DFT results

orthorhombic Ca₃AgSn intermetallic [Cmcm] by DFT-r2SCAN -> mean Bader charge (Ca) 1.26 e, mean Bader charge (Ag) -1.65 e, mean Bader charge (Sn) -2.13 e
orthorhombic neodymium zinc germanide Nd₂Zn₃Ge₆ [Cmcm] by DFT-r2SCAN -> interband ε2 (0.5 eV) 43, interband ε2 (0.75 eV) 23, interband ε2 (1 eV) 24, interband ε2 (1.25 eV) 27, interband ε2 (1.5 eV) 29, interband ε2 (2 eV) 25
monoclinic thallium actinium scandium telluride Tl₃AcSc₂Te₆ [C2/m] by r2SCAN+rVV10 -> calculated least direct gap with spin-orbit coupling 0.87 eV
orthorhombic Hf₂Ir₅Ga intermetallic [Pbam] by DFT-r2SCAN -> interband ε2 (3 eV) 26, interband ε2 (5 eV) 14
tetragonal niobium vanadium silicide Nb₂VSi₂ [P4/mbm] by DFT-r2SCAN -> formation energy -0.7 eV/atom
rhombohedral Sc₈P₃Se₄S [R3̄m] by DFT-r2SCAN -> mean Bader charge (Sc) 1.65 e, mean Bader charge (P) -1.97 e, mean Bader charge (Se) -1.43 e, mean Bader charge (S) -1.60 e
cubic yttrium ruthenate [Fd3̄m] by DFT-r2SCAN -> largest spin moment within a sphere 1.18 μB [experimental value: ordered moment = 1.36 μB (for Ru, roughly, by neutron scattering)]
cubic zirconium monogermanide [Fm3̄m] by DFT-r2SCAN -> volume 20 Å³/atom